Calculated properties

With GGA-PBE, we obtain for Ni7Pd (Pmmm, no. 47) (ε_biax = +1.5% in the (001) plane) a volume of 11.7 Å³ per atom.
With GGA-PBE, we obtain for ordered PtGe0.125Si0.875 (Pm, no. 6) (ε_biax = -1.2% in the (001) plane) a volume of 15.4 Å³ per atom.
With GGA-PBE, we obtain for Ti2W2AlC3 (P3m1) (+1% biaxial strain in the (0001) plane) a volume of 12.2 Å³ per atom.
With r²SCAN, we obtain for Si-III a volume of 18.3 Å³ per atom. Experiment gives it a volume of 18.26 Å³/atom (diffraction).
Calculations on Cu3Au-type SnPt3 with r²SCAN yield a volume of 16.4 Å³ per atom. In experiments on it, the volume is 16.00 Å³/atom (diffraction).
With GGA-PBEsol, we obtain for ordered In0.75Al0.25N (Pm, no. 6) (ε_biax = +3% in the (001) plane) a volume of 14.6 Å³ per atom.
With rev-vdW-DF2, we obtain for Mo4SeTe7 (P3m1) (+1.5% biaxial strain in the (0001) plane) a volume of 25.3 Å³ per atom.
With GGA-PBEsol, we obtain for NiO (R-3m) a volume of 8.7 Å³ per atom. Experiment gives NiO (Fm-3m) a volume of 9.11 Å³/atom (diffraction).